Calculated properties

Compound, Space group, Case, Theory, Remark, Result, experiment
GaAl5N5P, P3m1, -, PET-OMAD-S (machine-learned potential), without LO-TO splitting, maximum zone-center phonon frequency (no LO-TO splitting) 790 cm⁻¹, -
HfWO5, Pmn21, at 4 GPa, DFT (r2SCAN), -, theoretical bandgap 1.19 eV, -
wurtzite CuCl, P63mc, +1% biaxial strain in the (0001) plane, PW91, -, volume 20.6 Å3/atom, unstrained CuCl (P63mc): volume 21.25 Å³/atom (diffraction)
Ge5C3, P-43m, -2% uniaxial strain along [001], DFT (PBE), -, ρ_calc 5.627 g/cm^3; avg. NN distance rNN 2.099 Å; shortest Ge–neighbor distance in the first coordination shell 2.070 Å; longest Ge–X distance (X = first-shell neighbor) 2.285 Å; average lateral strain 0.549 %, -
B2 CoFe, -, under biaxial strain of -1.2% in the (001) plane, DFT (PBEsol), without LO-TO splitting, maximum zone-center phonon frequency (no LO-TO splitting) 254 cm⁻¹, -
Co4GeSi3, R3, -0.5% biaxial strain in the (0001) plane, DFT (r2SCAN), -, (0001) out-of-plane strain 0.392 %, -
Th2Au, I4/mcm, -, r²SCAN+rVV10, -, volume 27.5 Å3/atom, volume 27.79 Å³/atom (diffraction)
Ga2Al2AsN3, Fmm2, -, PET-OMat-S (machine-learned potential), -, volume 13.7 Å3/atom, -
WMo3Se2Te6, Imm2, sheared by +2.25% between the [001] and [100] axes, DFT (PBE), -, electron effective mass 0.80 m_e, -
zinc blende AlP, F-43m, -, DFT (PBE), -, Hill-averaged Poisson ratio 0.259; calculated Vickers hardness (empirical relation) 7.133 GPa; polycrystalline longitudinal sound velocity 7.940 km s⁻¹; S-wave velocity of the polycrystalline material 4.527 km s⁻¹; Debye temperature ΘD from the average sound velocity 544.0 K, "Knoop hardness 500 kgf/mm² (zincblende, 300 K), Debye temperature 687 K (300 K)"
BiSmCuO4, I4mm, -, DFT (PBEsol), -, magnetic moment 0.69 μB per atom, -
CdSn3O4, P4mm, -, rev-vdW-DF2, -, theoretical bandgap 0.44 eV, -